First-principles data

DFT (r2SCAN) run on D024 HfPt₃ finished: cell volume per atom = 16 Å3/atom; vs measured: volume = 15.83 Å³/atom (diffraction)